DFT results

Pt₂Sc₂LaMg [C2/m, no. 12] by PBEsol → density of states within about 0.4 eV of the Fermi level 0.794 states/eV per atom
Pb₅SrTe₆ [C2/m, no. 12], at 3 GPa by RS-DDH → calculated band gap 1.3 eV
Co₅W [P6̄2m, no. 189], in the CuCo₅ lattice by mBEEF → density of states within about 0.2 eV of the Fermi level 0.970 states/eV per atom, spin polarisation near the Fermi level -30.67 %, largest spin moment on one atom 1.378 μB
gallium arsenide [P4₂/mnm, no. 136] by PBEsol → volume 24 Å³/atom [expt.: GaAs (F-43m): volume = 22.59 Å³/atom (diffraction)]